Computed values

[r²SCAN] CuSnSb2 in I-42d, no. 122, at 3 GPa: ΔV/V = -4.839 %
[r²SCAN] CuTa2O6 (copper(II) tantalate) in Cmmm, no. 65: mass density = 8.335 g/cm3, mean nearest-neighbour distance = 1.951 angstrom, unit cell dimension a = 6.583 angstrom, lattice parameter b = 6.876 angstrom, cell parameter along the c axis = 9.180 angstrom
[vdW-DF-cx] TaWO5 in C2/c, no. 15 (remark: doubtful: it includes the strain energy of another functional's geometry): enthalpy of formation = -2.53 eV per atom
[SevenNet-0+D3(BJ) (machine-learned potential)] C5H4I2OS2 in C2/c, no. 15 (remark: without LO-TO splitting): top zone-centre optical mode = 3101 1/cm
[GGA-PBEsol] Hf3Ge2 in P4/mbm, at 7.5 GPa: theoretical energy gap = 0.00 eV; vs experimental value: Hf3Ge2 (P4/mbm) at ambient pressure: band gap = 0 eV (metallic, no gap)
[LDA] LiNi2As2 in I4/mmm, no. 139: theoretical energy gap = 0.00 eV
[r²SCAN] NbCl5 (niobium pentachloride) in P63/mmc, no. 194 (remark: doubtful): hole conductivity effective mass (directional harmonic mean) = 5.127 mₑ
[HSE] Ti2Sb in Pnma: theoretical energy gap = 0.00 eV
[HLE17] LuHI2 in P63/mmc, -0.8% uniaxial strain along [11-20]: theoretical min. direct gap = 4.339 eV
[HSE] antifluorite Mg2Ge in Fm-3m, +2% biaxial strain in the (111) plane: volume per atom = 22.3 Å^3/atom
[SOGGA11] SrLaAsSe in P21/m, no. 11 (remark: doubtful: it includes the strain energy of another functional's geometry): energy per atom referenced to the R3m atomic arrangement = -1.335 meV atom⁻¹
[GGA-PBEsol] ZnS2O7 in P-1: mass density = 2.958 g/cm3, mean nearest-neighbour distance = 1.530 angstrom, unit cell dimension a = 4.909 angstrom, lattice parameter b = 6.902 angstrom, cell parameter along the c axis = 8.308 angstrom, mean distance d_avg of the 6 nearest atoms from the Zn site = 2.066 angstrom
[HSE] Y3InS6 in Cmc21, no. 36, same cell size and shape as Bi3InS6: theoretical min. direct gap = 3.423 eV
[GGA-PBEsol] RbSeO2F in P21/m, no. 11, -0.8% equibiaxial strain in (001): E_strain = 0.636 meV atom⁻¹, avg. in-plane stress (+ = tension) = -0.408 GPa
[r²SCAN] Au2In2Sb in P-3m1, no. 164: volume per atom = 24.1 Å^3/atom
[GGA-PBEsol] PuI3 (plutonium triiodide) in P63/m, no. 176: volume per atom = 35.5 Å^3/atom